First-principles data

* Cu2PbGe3As6 in #1: BEEF-vdW (remark: doubtful: it includes the strain energy of another functional's geometry) enthalpy of mixing ΔH_mix from the Cc end members CuGe2As3 and CuPb2As3 11.10 meV per atom
* B1 aluminum nitride, -1% biaxial strain in the (111) plane: N12 energy relative to the unstrained structure 3.952 meV per atom, ⟨σ_∥⟩ (tension positive) -7.812 GPa
* RuPt in P4/mmm: PBEsol (remark: without LO-TO splitting) highest optical phonon frequency at Γ 212 1/cm
* Ca2TeCl2 in #164: TASK (remark: doubtful) directionally averaged hole effective mass (harmonic mean) 0.726 m_e
* MgScNO in P4/mmm: HSE06 theoretical direct gap E_g,dir 2.023 eV
* Ba5Te3SSe in #8: SevenNet-0 (machine-learned potential) atomic volume 39.9 Å³/atom
* Ga5NP4 in #44: PET-MAD-S 1.6 (machine-learned potential) θ_D from the mean sound velocity 454.6 K
* TaCuGeSi in P4/nmm, on the lattice of HfCuGeSi: r2SCAN density of states within about 0.2 eV of the Fermi energy 0.234 states/eV per atom
* tricopper arsenide (Cu3As) in #221: r2SCAN+D3(BJ) theoretical band-gap energy 0.83 eV
* NiB4 in #166: PBEsol density of states within about 0.2 eV of the Fermi energy 0.176 states/eV per atom, modulus of rigidity (Hill average) 165.7 GPa, Young's modulus E in the Hill approximation 410.6 GPa, C11 404.4 GPa, C12 134.3 GPa, C13 189.2 GPa
* CsKSeF6 in #149: r2SCAN atomic volume 22.6 Å³/atom
* ZrPtAl in #194: PBEsol density of states within about 0.2 eV of the Fermi energy 0.552 states/eV per atom, modulus of rigidity (Hill average) 55.06 GPa, Young's modulus E in the Hill approximation 148.0 GPa, C11 294.5 GPa, C12 130.1 GPa, C13 115.1 GPa
* Ba2RhPd in R3m, +1.5% uniaxial strain along [1-100]: HISS+SOC atomic volume 38.5 Å³/atom
* ordered Ba0.8Sr0.2O in #87, +3.38% shear strain between [110] and [001]: MN15 theoretical direct gap E_g,dir 4.965 eV
* NaLiClI in #9: PET-OMat-S (machine-learned potential) atomic volume 31.2 Å³/atom
* ordered SnS0.4Se0.6 in #139: PBEsol atomic volume 25.2 Å³/atom
* Cu2GeSSe2 in Cmc21: HSE06 atomic volume 20.7 Å³/atom
* wurtzite boron phosphide: PET-OMAD-S (machine-learned potential) atomic volume 11.6 Å³/atom [experiment: BP (F-43m): volume = 11.77 Å³/atom (diffraction)]
* La2InFeO6 in #148: r2SCAN+rVV10 (remark: not the ground state; doubtful) directionally averaged hole effective mass (harmonic mean) 1.010 m_e
* RuPdInGa in #47: TPSS density of states within about 0.2 eV of the Fermi energy 0.393 states/eV per atom, ⟨v_F⟩ 5.320 10⁵ m/s
* Ti4MoWAl6 in #12: HSE06 density of states within about 0.4 eV of the Fermi energy 0.480 states/eV per atom, modulus of rigidity (Hill average) 62.41 GPa, Young's modulus E in the Hill approximation 163.4 GPa, frequency of the highest optical mode at Γ in the computed cell 357.0 1/cm, enthalpy of mixing ΔH_mix from the Cmmm end members Ti2MoAl3 and Ti2WAl3 0.277 meV per atom, ν_H 0.309
* K2Na4BiAs in Pmm2: HSE06 theoretical direct gap E_g,dir 0.289 eV, modulus of rigidity (Hill average) 8.64 GPa, Young's modulus E in the Hill approximation 21.49 GPa, ν_H 0.244, isotropic aggregate V_P 2.997 km/s, aggregate shear-wave velocity V_S 1.743 km/s
* scandium arsenate (ScAsO4) in #14: WC directionally averaged hole effective mass (harmonic mean) 2.063 m_e
* ordered ZnS0.6Te0.4 in #119: Stillinger-Weber (force field) incompressibility 86 GPa